According to PET-OMat-S (machine-learned potential), RuNbN<sub>2</sub> (#10) has a Hill-averaged shear modulus G<sub>H</sub> of 90.50 GPa, a Hill Young's modulus E<sub>H</sub> of 243.1 GPa, a polycrystalline Poisson's ratio ν (Hill average) of 0.343, a longitudinal wave velocity of the polycrystalline aggregate of 6.530 km s⁻¹, a transverse elastic wave velocity in the polycrystal of 3.194 km s⁻¹ and a Debye temperature from elastic constants of 489.5 K.
At the DFT (PBEsol) level, CsCl-type AuCd (remark: without LO-TO splitting) shows an ω<sub>max</sub>(Γ) of 124 cm^-1.
At the PBE+rVV10L+U level, ilmenite-type MnNiO<sub>3</sub> shows a largest single-site spin moment (m<sub>max</sub>) of 2.993 Bohr magnetons. Experimentally, it has an ordered moment of 2.2 μB (for Mn, neutron diffraction).
According to r2SCAN meta-GGA, GaN (remark: without LO-TO splitting) has an ω<sub>max</sub>(Γ) of 697 cm^-1. In the lab, it shows a highest zone-centre phonon of 692 cm⁻¹ (300 K, inelastic x-ray scattering).
At the MACE-MPA-0 (machine-learned potential) level, Zr7Co6 (R-3m) shows a Hill-averaged shear modulus G<sub>H</sub> of 40.79 GPa, a Hill Young's modulus E<sub>H</sub> of 111.2 GPa, an elastic constant C<sub>11</sub> of 213.8 GPa, an elastic constant C<sub>12</sub> of 87.52 GPa, an elastic constant C<sub>13</sub> of 103.0 GPa and an elastic constant C<sub>33</sub> of 210.1 GPa.
According to PBE+D3(BJ), SnSSe (#8) (uniaxially strained by -2% along [010]) has an average electron effective mass of 0.34 mₑ.
According to DFT (PBEsol), HfZr<sub>2</sub>Se<sub>6</sub> (#164) has an enthalpy of formation of -1.02 eV per atom.
At the GFN1-xTB (tight binding) level, 4H-SiC shows a cell volume per atom of 11.3 Å3/atom. In experiments on SiC (24-layer polytype, R3m), the volume is 10.37 Å³/atom (diffraction).
According to DFT (PBE), diamond (C) ((001) in-plane biaxial strain of +3.6%) has a cell volume per atom of 6.2 Å3/atom. When unstrained C (Fd-3m) is measured, the volume is 5.67 Å³/atom (diffraction).
According to HSE06@PBE, LuTlPI (#160) ((0001) in-plane biaxial strain of -3.6%) (remark: doubtful: the step to a band edge, which was taken from another method's bands, may not hold here) has a calculated energy gap of 2.47 eV.
According to r2SCAN meta-GGA, CrWN<sub>2</sub> (#25) (uniaxial ε_[010] = +2%, ε<sub>⊥</sub> = 0) has a DOS near E<sub>F</sub> (about ±0.2 eV) of 0.663 states/eV per atom, a mean Fermi velocity ⟨v<sub>F</sub>⟩ of 3.198 10⁵ m/s, a strain energy of 7.582 meV/atom and a uniaxial normal stress (compression negative) of 13.35 GPa.
According to HSE06 hybrid DFT, Ga<sub>2</sub>AlAs<sub>3</sub> (#115) (P-4m2 ordering, 22% unlike pairs) has a calculated energy gap of 1.71 eV.